Within GW (G₀W₀@r2SCAN), trigonal Li2SnF6 (P321, #150) is found to have a calculated energy band gap of 10.13 eV.
Within DFT-r2SCAN, SrPd5Ge2 (Immm) (+1.2% biaxial strain in the (001) plane) is found to have a lattice parameter along the a axis of 4.028 angstrom, a cell length b of 7.273 angstrom, a lattice constant c of 9.896 angstrom, a theoretical density of 8.762 g/cm^3, a nearest-neighbor distance averaged over all atoms of 2.545 angstrom and a minimum distance from Sr to its nearest neighbors of 3.234 angstrom.
monoclinic KBi2NbO6 (C2/m, #12) was studied in MS2 (remark: doubtful: it includes the strain energy of another functional's geometry), where its formation energy per atom equals -1.96 eV/atom.
Within DFT-PBEsol, rhombohedral CsUF6 (R-3, #148) is found to have a formation energy per atom of -3.41 eV/atom. In experiments on CsUF6 (R-3), the formation enthalpy is -2739 kJ/mol (298.15 K, solution calorimetry).
rhombohedral CaZn3Se3Te (R3m, #160) was studied in DFT-PBEsol (remark: without LO-TO splitting), where its highest-frequency Γ mode without LO–TO splitting equals 258 cm^-1.
Within SevenNet-l3i5 (machine-learned potential), tetragonal Hf5Mo4Fe (P4/mmm, #123) is found to have a C44 of 15.65 GPa, a Poisson's ratio (Voigt–Reuss–Hill average) of 0.434, a vL (polycrystal) of 4.068 km s⁻¹, a polycrystalline shear wave velocity of 1.387 km s⁻¹ and a Debye temperature (elastic) of 179.7 K.
Within r2SCAN+D3(BJ), tetragonal CuSn2O3 (P4mm, #99) (-0.75% uniaxial strain along [110]) is found to have a lattice parameter along the a axis of 3.791 angstrom, a lattice constant c of 13.26 angstrom, a theoretical density of 6.081 g/cm^3, a nearest-neighbor distance averaged over all atoms of 2.074 angstrom, a minimum distance from Sn to its nearest neighbors of 2.196 angstrom and a maximum first-shell bond length around tin of 2.234 angstrom.
Within r2SCAN+D3(BJ), orthorhombic Zn5CuSiO8 (Immm, #71) (remark: doubtful: it includes the strain energy of another functional's geometry) is found to have a formation energy per atom of -1.73 eV/atom.
LT-TiPtGe (+1.2% shear strain between [001] and [110]) was studied in SCAN+rVV10, where its orientationally averaged effective hole mass (harmonic average) equals 0.624 mₑ, its strain energy per atom equals 0.549 meV/atom and its stress in shear equals 0.972 GPa.
Within DFT-r2SCAN, Zr2SnB (R-3m) is found to have a calculated energy band gap of 0.00 eV.
Within DFT (LDA), tetragonal HfTiNi2Ge4 (P4mm, #99) is found to have an average DOS within approximately ±0.2 eV of the Fermi level of 0.684 states/eV per atom.
Ta2MoSi2 (P4/mbm) was studied in DFT-HSE06, where its average DOS within approximately ±0.2 eV of the Fermi level equals 0.412 states/eV per atom, its GH equals 136.6 GPa, its E_VRH equals 343.7 GPa, its C11 equals 428.3 GPa, its C12 equals 146.0 GPa and its C13 equals 169.2 GPa.
trigonal Hf4ZrS9Te (P3m1, #156) (+0.5% biaxial strain in the (0001) plane) was studied in r2SCAN+D3(BJ), where its volume equals 23.2 Å^3/atom.
Within DFT-HSE06, trigonal NiPd3InSb (P3m1, #156) is found to have an average DOS within approximately ±0.2 eV of the Fermi level of 0.346 states/eV per atom.
tetragonal CS2 (P42/mnm, #136) was studied in rVV10 (remark: doubtful), where its orientationally averaged effective hole mass (harmonic average) equals 1.073 mₑ.
Sr2PdCd (P4/mmm) was studied in PET-MAD-S 1.6 (machine-learned potential) (remark: without LO-TO splitting), where its highest-frequency Γ mode without LO–TO splitting equals 140 cm^-1.